Simulation summary

formula; symmetry; system; method; remark; top optical phonon [cm-1]; experiment
Ca2ZnAs2; I4/mmm, tetragonal; -; PET-OMAD-S (machine-learned potential); without LO-TO splitting; 337; -
HgZn4As3; P4/mmm, tetragonal; -; optB88-vdW; without LO-TO splitting; 207; -
MgCdZnTe3; P3m1, trigonal; -; PBE; without LO-TO splitting; 272; -
Co2RuSi6; P-3m1; -; MACE-MPA-0 (machine-learned potential); without LO-TO splitting; 355; -
marcasite-type FeSe2; Pnnm; -; LDA+U; without LO-TO splitting; 340; -
GeTi3O8; P312; -4.5% uniaxial strain along [0001], other dimensions held; r²SCAN; without LO-TO splitting; 1083; -
GeC; -; freestanding sheet, uniaxially strained by +1.6% along a shortest lattice vector; PBE+D3; without LO-TO splitting; 810; -
YScIn2N4; R-3m; -1.5% uniaxial strain along [11-20]; PBEsol; without LO-TO splitting; 586; -
Hf2Mo3N5; I4/mmm, tetragonal; -; MACE-MPA-0 (machine-learned potential); without LO-TO splitting; 580; -
CrMoN2; P-3m1, trigonal; -; SevenNet-l3i5 (machine-learned potential); without LO-TO splitting; 641; -
ordered AuInSe0.5S1.5; C2, monoclinic; -; PBEsol; without LO-TO splitting; 338; -
ZnBi2PbO6; R3; -; MACE-MPA-0 (machine-learned potential); without LO-TO splitting; 542; -
InSe; -; freestanding sheet, biaxially strained in plane by +0.5%; AM05; without LO-TO splitting; 226; -
InB2Sb3; P3m1, trigonal; -; PET-OMat-S (machine-learned potential); without LO-TO splitting; 593; -
PdZnAl6; Pmmm, orthorhombic; -; PET-MAD-S 1.6 (machine-learned potential); without LO-TO splitting; 347; -
ZrPdS4; P2/m; +2.4% biaxial strain in the (100) plane; LDA; without LO-TO splitting; 327; -
wurtzite MgO; -; -2.4% [1-100] uniaxial strain; PBE; without LO-TO splitting; 522; unstrained MgO (rocksalt, Fm-3m): highest zone-centre phonon = 401 cm⁻¹ (powder, IR absorption)
VMo4Si10; I4/mmm, tetragonal; -; PET-OMAD-S (machine-learned potential); without LO-TO splitting; 419; -
α-Ti; P6_3/mmc, hexagonal; +2.4% (0001) biaxial strain, out-of-plane dimension fixed; PET-MAD-S 1.6 (machine-learned potential); without LO-TO splitting; 178; -
SiGe; Imm2; -2.25% biaxial strain in the (100) plane; Tersoff (force field); without LO-TO splitting; 547; Si0.5Ge0.5 (diamond-type random alloy, Fd-3m): highest zone-centre phonon = 490 cm⁻¹ (film, 300 K, Raman scattering)
ordered Sn0.25Si0.75; R-3m, rhombohedral; using the GeSi3 cell parameters; PBEsol; without LO-TO splitting; 554; -
ordered Ta0.75Nb0.25; Fm-3m, cubic; -; PBE; without LO-TO splitting; 182; -
CsCl-type ScAl; -; -; r²SCAN; without LO-TO splitting; 295; -
Ti3Sn; Pm-3m, cubic; +0.75% [001] uniaxial strain; PBE; without LO-TO splitting; 240; -
LaLuO3; P3m1, trigonal; -; PBEsol; without LO-TO splitting; 517; -
CsRbPtI6; F-43m; -; MACE-MPA-0 (machine-learned potential); without LO-TO splitting; 175; -
Rb3Sb2Cl9; P321, trigonal; -; PET-OMAD-S (machine-learned potential); without LO-TO splitting; 294; -
TiAu2; I4/mmm, tetragonal; -; PBE; without LO-TO splitting; 208; -
ScLuIn2O6; P-3m1, trigonal; -; MACE-MPA-0 (machine-learned potential); without LO-TO splitting; 591; -
TiAl; P4/nmm, tetragonal; uniaxial [100] strain of -1.5%, laterally clamped; MEAM (force field); without LO-TO splitting; 367; -
alpha-GeTe; R3m; -; PBE; without LO-TO splitting; 138; highest zone-centre phonon = 123 cm⁻¹ (rhombohedral, A1 mode, Raman)
ScNbH2; Pmmm, orthorhombic; ε_biax = +3.6% in the (100) plane; PET-MAD-S 1.6 (machine-learned potential); without LO-TO splitting; 1483; -